First-principles data

Ti2CH in R-3m
functional: PET-OMat-S (machine-learned potential)
formation energy: -0.72 eV per atom

8H-ZnS in P63mc, +1% uniaxial strain along [0001]
functional: r²SCAN
volume: 19.6 Å³ per atom
lab value: unstrained ZnS (8-layer polytype, P63mc): volume = 19.71 Å³/atom (diffraction)

anatase VO2 in I41/amd, on the lattice of NbO2
functional: GGA-PBE
magnetic moment: 0.33 μB per atom

ideal beta-cristobalite germanium(IV) oxide, -1% biaxial strain in the (110) plane
functional: HSE06@PBE
calculated band gap: 4.47 eV
lab value: unstrained GeO2 (amorphous): optical gap = 5.6 eV (absorption edge, fused glass)